First-principles data

* Fe3ErC3 (P6_3/mmc): GGA-PBE enthalpy of formation 0.0 eV/atom
* Cu2ClI (Amm2): rev-vdW-DF2 enthalpy of formation -0.2 eV/atom
* ordered W0.5Mo0.5S0.75Se1.25 (P3m1): LDA (remark: doubtful: it includes the strain energy of another functional's geometry) enthalpy of formation -0.8 eV/atom
* In4GaAs2Sb3 (I-4m2): r²SCAN enthalpy of formation -0.3 eV/atom
* AlB2N3 (Cmcm): PET-MAD-S 1.6 (machine-learned potential) (remark: doubtful: it includes the strain energy of another functional's geometry) enthalpy of formation -1.1 eV/atom
* NbSrO3 (Imma): MACE-MPA-0 (machine-learned potential) enthalpy of formation -2.9 eV/atom
* β-Sn3N4: GGA-PBEsol enthalpy of formation 0.2 eV/atom
* rutile (TiO2): GGA-PBEsol enthalpy of formation -3.1 eV/atom; vs experimental value: formation enthalpy -945 kJ/mol (rutile, 298.15 K)
* OsCoY2O7 (Imma): PBE+U enthalpy of formation -2.6 eV/atom
* Al2GaYO6 (R32): MACE-MPA-0 (machine-learned potential) enthalpy of formation -2.9 eV/atom
* SnSrSe3 (P6_3mc): GGA-PBE enthalpy of formation -0.8 eV/atom
* HfWTi2Si4 (Pm): SevenNet-l3i5 (machine-learned potential) enthalpy of formation -0.6 eV/atom
* SnAg2Mn (Fm-3m): SevenNet-l3i5 (machine-learned potential) enthalpy of formation 0.1 eV/atom
* ZnPb2S3 (P-3m1): PET-MAD-S 1.6 (machine-learned potential) enthalpy of formation -0.6 eV/atom
* RuNi2Si6 (P-3m1): GGA-PBE (remark: doubtful: it includes the strain energy of another functional's geometry) enthalpy of formation -0.3 eV/atom
* ordered Mg0.5Hg1.5PbS3 (P4/mmm): PET-MAD-S 1.6 (machine-learned potential) enthalpy of formation -0.5 eV/atom
* wurtzite GaN (P63mc): r²SCAN+D4 enthalpy of formation -0.7 eV/atom; vs experimental value: formation enthalpy -100 kJ/mol
* ScSbSe2Te (R3m): PBE+D3(BJ) enthalpy of formation -0.9 eV/atom
* CsLaCrO4 (P4/nmm): PBE+U enthalpy of formation -2.6 eV/atom
* Ag5CuSn2 (Pmm2): PET-OMAD-S (machine-learned potential) enthalpy of formation 0.0 eV/atom
* Si2Al3 (Immm): r²SCAN (remark: doubtful: it includes the strain energy of another functional's geometry) enthalpy of formation 0.3 eV/atom
* Nb4CN3 (Pmmm): GGA-PBEsol enthalpy of formation -1.1 eV/atom
* Hg2SSe (P3m1): PET-OMAD-S (machine-learned potential) enthalpy of formation -0.2 eV/atom
* ordered Hf0.75Zr0.25S2 (P-3m1): rVV10 enthalpy of formation -1.7 eV/atom
* β-PdBi: PW91 (remark: doubtful: it includes the strain energy of another functional's geometry) enthalpy of formation -0.3 eV/atom
* Ge2SbGaTe5 (P3m1): PET-OMAD-S (machine-learned potential) (remark: doubtful: it includes the strain energy of another functional's geometry) enthalpy of formation -0.1 eV/atom
* SnSi5Ge6 (Pm): LDA (remark: doubtful: it includes the strain energy of another functional's geometry) enthalpy of formation 0.1 eV/atom
* VTiC (P3m1): PET-OMat-S (machine-learned potential) enthalpy of formation -0.6 eV/atom
* AlNaSi2O6 jadeite: MACE-MPA-0 (machine-learned potential) enthalpy of formation -2.9 eV/atom; vs experimental value: formation enthalpy -3030.9 kJ/mol (jadeite, 298 K)
* cubic GeS (Fm-3m): GGA-PBEsol enthalpy of formation -0.4 eV/atom; vs experimental value: GeS (orthorhombic, Pnma): formation enthalpy -0.358 eV/atom
* Al2V3Ti3C4 (P3m1): PET-OMat-S (machine-learned potential) enthalpy of formation -0.7 eV/atom
* Ni6PtIrSi8 (Pm): LDA (remark: doubtful: it includes the strain energy of another functional's geometry) enthalpy of formation -0.6 eV/atom